Simulation summary

Ge4PbC3 (P3m1) by HSE06 hybrid DFT => volume 16 Å3/atom
Pb2Fe2OS2F2 (I4/mmm), at 2 GPa by HSE06 hybrid DFT => volume 16 Å3/atom
Ga2AlPt9 (P-3m1) by HSE06 hybrid DFT => volume 15 Å3/atom
Ga2S2Se (I41md) by GGA-PBEsol => volume 24 Å3/atom
GaVTa (Imma), biaxially strained by +0.5% in the (100) plane by MACE-MPA-0 (machine-learned potential) => volume 15 Å3/atom
Sb2Se2Te (R-3m), -1% uniaxial strain along [0001] by r²SCAN+D3(BJ) => volume 29 Å3/atom; vs measured: unstrained Sb2Se2Te (R3m): volume = 28.79 Å³/atom (diffraction)
BaPdGa (P-6m2) by HISS => volume 28 Å3/atom
Cd2PbO4 (C2/m) by r2SCAN meta-GGA => volume 14 Å3/atom